Simulation summary

compound & space group & system & functional & remark & result & expt. \\
\hline
Mg$_2$Si$_2$PSb$_3$ & No. 5 & - & HSE & - & lowest optical phonon at the zone centre (negative if imaginary) 62.02 cm⁻¹ & - \\
epsilon-indium monoselenide & No. 187 & uniaxially strained by +0.5% along [11$\bar{2}$0] & HSE06+D3 & - & calculated smallest direct gap 1.184 eV; energy relative to the unstrained cell 0.137 meV/atom; uniaxial stress, positive in tension 0.295 GPa & unstrained InSe (P-6m2): band gap 1.31 eV (4 K, near-band-edge photoluminescence peak) \\
sodium manganese trichloride & No. 148 & under biaxial strain of -3% in the (11$\bar{2}$0) plane & LDA & - & largest spin moment on one atom 4.593 μB & - \\
TiZnIn$_2$ intermetallic & No. 123 & - & r2SCAN+rVV10 & - & density of states within about 0.2 eV of the Fermi level 0.313 states/eV per atom & - \\
CdGeTeO$_6$ & No. 149 & - & r²SCAN & - & volume 12.0 Å³/atom & - \\
Fr$_2$ZnH$_4$ (francium zinc hydride) & No. 139 & - & r²SCAN & - & electron effective mass 0.33 m_e & - \\
AlBN$_2$ & No. 6 & under biaxial strain of +3.6% in the (100) plane & DD-PBE0 & - & calculated band gap 3.22 eV & - \\
Al$_3$NPAs & No. 156 & - & vdW-DF2 & - & formation energy -0.70 eV/atom & - \\
MgSn$_8$ intermetallic & No. 139 & using the MgIn$_8$ cell parameters & N12 & doubtful & density of states within about 0.2 eV of the Fermi level 0.535 states/eV per atom & - \\
Sc2AsPSe6Te2 & P1 & - & PET-OMat-S (machine-learned potential) & - & formation energy -0.53 eV/atom & - \\
Ga$_5$AlN$_6$ (gallium aluminum nitride) & No. 65 & - & PET-OMat-S (machine-learned potential) & without LO-TO splitting & highest zone-center phonon 609 cm-1 & - \\
gallium niobate & No. 119 & - & PET-OMat-S+D3(BJ) (machine-learned potential) & - & volume 12.6 Å³/atom & GaNbO4 (C2): volume 12.59 Å³/atom (diffraction) \\